{"formula": "orthorhombic ordered Hf0.5Zr0.5O2", "sg": "Cmmm, orthorhombic", "case": "uniaxial strain ∥ [001]: -1.6%", "xc": "GW (G0W0@PBE)", "computed energy gap [eV]": 5.22}
{"formula": "tetragonal ordered PbS0.2Se0.8", "sg": "I4/mmm, tetragonal", "xc": "MACE-MPA-0 (machine-learned potential)", "arithmetic mean of the Voigt and Reuss shear moduli [GPa]": 22.11, "aggregate Young's modulus Y (VRH) [GPa]": 56.90, "second-order elastic constant C11 [GPa]": 72.02, "second-order elastic constant C12 [GPa]": 43.49, "second-order elastic constant C13 [GPa]": 17.37, "second-order elastic constant C33 [GPa]": 99.42}
{"formula": "hexagonal PbZnS2", "sg": "P-6m2, hexagonal", "case": "at a pressure of 1.5 GPa", "xc": "PBE0@PBE", "computed energy gap [eV]": 2.18}
{"formula": "Sr2HfSnO6", "sg": "I4/m", "xc": "PBEsol", "lattice constant a [Å]": 5.698, "lattice constant c [Å]": 8.221, "ρ_calc [g/cm^3]": 7.073, "average nearest-neighbour interatomic distance [Å]": 2.164, "shortest center-to-vertex distance in the O coordination polyhedron [Å]": 2.052, "maximum first-shell bond length around oxygen [Å]": 2.060}
{"formula": "orthorhombic Ta3Si5", "sg": "Pmmm, orthorhombic", "xc": "r²SCAN", "density of states within about 0.2 eV of the Fermi energy [states/eV per atom]": 0.333}
{"formula": "orthorhombic W2TeO9", "sg": "Imma, orthorhombic", "case": "44% unlike-species pairs, Imma ordering", "xc": "LDA", "remark": "doubtful: it includes the strain energy of another functional's geometry", "energy relative to the ordered Cmmm structure [meV atom⁻¹]": -15.16}
{"formula": "Na2Mg2CS", "sg": "P4mm", "xc": "r²SCAN", "computed smallest direct gap [eV]": 1.271}
{"formula": "orthorhombic NiCdGa4Bi4", "sg": "C222, orthorhombic", "xc": "PBEsol", "density of states within about 0.2 eV of the Fermi energy [states/eV per atom]": 0.509}
{"formula": "type-VIII clathrate Si", "case": "at a pressure of 2 GPa", "xc": "SCC-DFTB (tight binding)", "CBM effective mass [m_e]": 0.69, "experimental value": "Si (phase not stated) at ambient pressure: electron mass = 0.19 m_e (smallest effective mass)"}
{"formula": "rhombohedral Mg3Al2O6", "sg": "R3m, rhombohedral", "case": "(0001)-plane biaxial strain: -0.8%", "xc": "PBEsol", "lattice constant a [Å]": 3.123, "lattice constant c [Å]": 40.63, "ρ_calc [g/cm^3]": 3.234, "average nearest-neighbour interatomic distance [Å]": 1.915, "shortest center-to-vertex distance in the O coordination polyhedron [Å]": 1.803, "maximum first-shell bond length around oxygen [Å]": 2.025}
{"formula": "argutite (GeO2)", "case": "(001)-plane biaxial strain: +1%", "xc": "HSE06", "computed energy gap [eV]": 3.08, "experimental value": "unstrained GeO2 (rutile, P42/mnm): band gap = 4.68 eV (10 K, optical absorption)"}
{"formula": "ScFeCl6", "case": "sheet, +1% biaxial strain in its plane", "xc": "rSCAN", "ionization potential [eV]": 8.03}
{"formula": "GaAl2As2P", "sg": "Cm", "case": "+3.6% uniaxial strain along [100]", "xc": "PBE", "maximum first-shell bond length around arsenic [Å]": 2.542, "strain averaged over the two transverse directions [%]": -0.675}
{"formula": "orthorhombic Tl2InI3", "sg": "Cmmm, orthorhombic", "case": "at a pressure of 1.5 GPa", "xc": "WC", "computed energy gap [eV]": 0.45}
{"formula": "cubic BeO", "sg": "Fm-3m, cubic", "xc": "PBEsol", "total energy per atom referenced to the wurtzite (B4) structure [meV atom⁻¹]": 425.7}
{"formula": "monoclinic CsKCr4As4", "sg": "C2/m, monoclinic", "case": "at a pressure of 2 GPa", "xc": "PET-OMat-S (machine-learned potential)", "volume per atom [Å³ per atom]": 20.2}